Simulation summary

We ran DFT-PBEsol on CaZnW2O8 (space group P2) (remark: doubtful) and found that its directional harmonic mean hole mass ⟨1/m_h*⟩⁻¹ is 2.558 m_e.
When 2H-SnS2 (space group P-3m1) (-1.6% biaxial strain in the (0001) plane) is calculated with GW (G₀W₀@PBE), the calculated smallest direct gap is 2.693 eV. As measured, unstrained SnS2 (CdI2 type (C6), P-3m1) has a smallest direct gap of 2.88 eV (direct transition, optical absorption).
When CPb2 (space group Imma) is calculated with DFT (LDA) (remark: doubtful), the electronic density of states near the Fermi level (within about 0.2 eV) is 0.413 states/eV per atom.
When tetragonal WSi2 (space group I4/mmm) (under uniaxial strain of -2.25% in the [100] direction) is calculated with DFT-PBEsol, the electronic density of states near the Fermi level (within about 0.2 eV) is 0.108 states/eV per atom.
When Heusler MnFe2Ge is calculated with AM05 (remark: not the ground state; doubtful: it includes the strain energy of another functional's geometry), the enthalpy of formation is -0.1 eV per atom.
We ran DFT-PBEsol on orthorhombic Ba2LaCu3O7 (-0.8% (001) biaxial strain) and found that its volume per atom is 13 Å3/atom.
When Mg2SmNd (space group Fm-3m) is calculated with DFT-r2SCAN, the net magnetic moment μ is 2.6 μB/atom.
When Si5Ge2Sn3 (space group R3m) is calculated with GFN1-xTB (tight binding), the volume per atom is 25 Å3/atom.
We ran PBE+rVV10L on SnSi3O8 (space group Fmm2) (on the lattice of GeSi3O8) and found that its calculated smallest direct gap is 3.276 eV.
We ran DFT-PBE on Hf3MoN2 (space group Amm2) (ε = +3.6% along [001], all other strain components zero) and found that its average nearest-neighbour interatomic distance is 2.195 Å, its d_min(Hf–first shell) is 2.201 Å and its maximum first-shell Hf–neighbour separation r_max is 2.261 Å.
When Al2PAs (space group R3m) (+1.5% uniaxial strain along [11-20], other dimensions held) is calculated with DFT-PBE, the minimum optical phonon frequency ω_min at the Γ point (imaginary modes negative) is 90.84 1/cm.
We ran DFT (LDA) on ScInAl2N4 (space group I-4) (-1% (001) biaxial strain) and found that its calculated smallest direct gap is 3.045 eV.
When hexagonal BaVSe3 (+1.5% (0001) biaxial strain) is calculated with DFT-PBE, the unit-cell parameter a is 7.121 Å, the lattice constant c is 5.953 Å, the D_calc is 5.401 g/cc, the average nearest-neighbour interatomic distance is 2.732 Å, the d_min(Ba–first shell) is 3.561 Å and the maximum first-shell Ba–neighbour separation r_max is 3.627 Å. In experiments on unstrained BaVSe3 (P63/mmc), a = 6.999, c = 5.862 Å (295 K).
When VCoSi (space group F-43m) is calculated with WC, the directional harmonic mean hole mass ⟨1/m_h*⟩⁻¹ is 0.673 m_e.
When Sr2Au3Sb3O8 (space group R32) is calculated with DFT-r2SCAN, the calculated band gap is 0.0 eV.
When HfTiN2 (space group P4/mmm) (on the lattice of HfZrN2) is calculated with rSCAN, the calculated band gap is 0.0 eV.